Computed values

compound, symmetry, method, result, experimental value
Ba4Pu3O10, "I4/mmm, no. 139", r2SCAN meta-GGA, me* (DOS) 4.9 m_e; Nc at 300 K 2.7e+20 cm^-3; gap to the next-higher conduction band in the same spin channel 0.00 eV; valence-band density-of-states effective mass 36 m_e; effective valence band density of states (300 K) 5.3e+21 cm^-3; separation of the two highest valence bands in the VBM spin channel 0.00 eV, -
CuScSnSe3, "C2/m, no. 12", r2SCAN meta-GGA, distance between the nearest copper and selenium atoms 2.40 Å; distance between the nearest scandium and selenium atoms 2.69 Å; distance between the nearest tin and selenium atoms 2.94 Å, -
La2Mg4IrAu, "Amm2, no. 38", r2SCAN meta-GGA, bulk resistivity times mean free path along the axis where the product is largest 54.4 ×10⁻¹⁶ Ω m², -
Mg2AuAs, "Amm2, no. 38", r2SCAN meta-GGA, theoretical energy gap including spin-orbit interaction 0.00 eV, -
ordered Ba1.5Ca0.5PaN3, "C2/m, no. 12", r2SCAN meta-GGA, valence-band separation Ev1 − Ev2 0.25 eV, -
TiNiGa, P63/mmc, r2SCAN meta-GGA, optical reflectivity R at 450 nm 53 %; optical reflectivity R at 550 nm 54 %; optical reflectivity R at 633 nm 54 %; optical reflectivity R at 650 nm 55 %, -
Nb2VZn, "P4/mmm, no. 123", r2SCAN meta-GGA, "plasma frequency ωp 4.70 eV; RMS Fermi velocity 3.95 ×10⁵ m/s; λ × ρ0 9.22 ×10⁻¹⁶ Ω m²; ωp,min 4.31 eV; Drude plasma energy (maximum over directions) 4.88 eV; best-axis ρλ 8.31 ×10⁻¹⁶ Ω m²", -
CeFeSiN, "P4/nmm, no. 129", r2SCAN meta-GGA, ε2 at 0.5 eV excluding the intraband (Drude) term 29; ε2 at 0.75 eV excluding the intraband (Drude) term 19; ε2 at 1 eV excluding the intraband (Drude) term 15; ε2 at 1.25 eV excluding the intraband (Drude) term 14; ε2 at 1.5 eV excluding the intraband (Drude) term 15; ε2 at 2 eV excluding the intraband (Drude) term 16, -
YNb6Sn6, "P6/mmm, no. 191", r2SCAN meta-GGA, ε2 at 0.5 eV excluding the intraband (Drude) term 62; ε2 at 0.75 eV excluding the intraband (Drude) term 53; ε2 at 1 eV excluding the intraband (Drude) term 37; ε2 at 1.25 eV excluding the intraband (Drude) term 35; ε2 at 1.5 eV excluding the intraband (Drude) term 29; ε2 at 2 eV excluding the intraband (Drude) term 19, -
HfZr2Au, "P4mm, no. 99", r2SCAN meta-GGA, electronic DOS at the Fermi energy 0.63 per eV per atom, -
In2GeI8, "C2/m, no. 12", HSE06 hybrid DFT, theoretical Eg 2.3 eV, -
Pd3Sb, "Pmmn, no. 59", r2SCAN meta-GGA, ε2 at 3 eV excluding the intraband (Drude) term 10; ε2 at 5 eV excluding the intraband (Drude) term 6.0, -
Mg3Rh2Ga3, Cmcm, r2SCAN meta-GGA, ε2 at 0.5 eV excluding the intraband (Drude) term 107; ε2 at 0.75 eV excluding the intraband (Drude) term 57; ε2 at 1 eV excluding the intraband (Drude) term 39; ε2 at 1.25 eV excluding the intraband (Drude) term 30; ε2 at 1.5 eV excluding the intraband (Drude) term 19; ε2 at 2 eV excluding the intraband (Drude) term 14, -
ScRh2Sb, "P4/mmm, no. 123", r2SCAN meta-GGA, "plasma frequency ωp 5.23 eV; RMS Fermi velocity 4.90 ×10⁵ m/s; λ × ρ0 9.63 ×10⁻¹⁶ Ω m²; ωp,min 3.87 eV; Drude plasma energy (maximum over directions) 7.22 eV; best-axis ρλ 5.58 ×10⁻¹⁶ Ω m²", -
EuAgSb, "P6_3/mmc, no. 194", r2SCAN+rVV10, rigidity modulus 32.8 GPa; Young's modulus E 81.3 GPa; Poisson coefficient 0.24; crystal density 8.01 g cm⁻³; bulk modulus (K) 45.9 GPa; universal anisotropy factor AU 0.67, "shear modulus = 30.4 GPa (hexagonal, Ag site fully occupied, ceramic, ultrasonic sound velocities), Young's modulus = 75.5 GPa (hexagonal, Ag site fully occupied, ceramic, ultrasonic sound velocities), Poisson's ratio = 0.24 (polycrystal, from ultrasonic longitudinal and shear sound speeds), bulk modulus = 48.9 GPa (hexagonal, Ag site fully occupied, ceramic, ultrasonic sound velocities)"
Na6OSe2, P-3m1, HSE06 hybrid DFT, theoretical Eg 2.5 eV, -
Li3In(PO4)2, "C2/m, no. 12", r2SCAN shifted to the HSE06 gap, "photon energy hν at the 1 per micron onset of direct absorption 6.54 eV; theoretical absorption onset energy minus bandgap 0.96 eV; photon energy hν at the 10 per micron onset of direct absorption 7.37 eV; α at 589 nm (direct transitions only) 0.00 per μm; ideal solar cell efficiency η (thickness L = 0.5 μm, direct absorption) 0.0 %", -
Bi2(SO4)3, P21/c, r2SCAN meta-GGA, convex hull distance ΔE_hull 20 meV per atom; cohesive energy 4.24 eV/atom; crystal density 4.58 g cm⁻³; ΔEf with SOC -1.381 eV/atom, "Bi2(SO4)3 (phase not stated): density = 5.08 g/cm³, formation enthalpy = -607.1 kcal/mol (298 K)"
HoNiGe2, "Cmcm, no. 63", r2SCAN meta-GGA, optical reflectivity R at 450 nm 48 %; optical reflectivity R at 550 nm 47 %; optical reflectivity R at 633 nm 49 %; optical reflectivity R at 650 nm 50 %, -
FrMnVF6, "Imma, no. 74", r2SCAN+U shifted to the HSE06 gap, long-wavelength limit of the optical refractive index n∞ 1.53; optical permittivity ε_opt 2.34; refractive index n (λ = 589 nm) 1.54; zero-frequency electronic birefringence Δn(0) 0.031; optical anisotropy Δn (589 nm) 0.035; Abbe number Vd 51, -
Ni2Pt, "Cmcm, no. 63", r2SCAN meta-GGA, μ_0M_s 0.63 T; spin polarization at EF -77 %, -
Ba3GdIrO6, "R-3c, no. 167", r2SCAN meta-GGA, conduction-band effective mass parallel to the ab plane 5.3 m_e; effective mass of electrons along the crystallographic c axis 0.47 m_e, -
Ca4PdAgAu2, "R-3m, no. 166", r2SCAN meta-GGA, ⟨q_Bader⟩(Ca) 1.36 e; ⟨q_Bader⟩(Pd) -1.41 e; ⟨q_Bader⟩(Ag) -1.00 e; ⟨q_Bader⟩(Au) -1.52 e, -
Au7P10I, "P-62m, no. 189", r2SCAN meta-GGA, ΔEf -0.2 eV/atom, -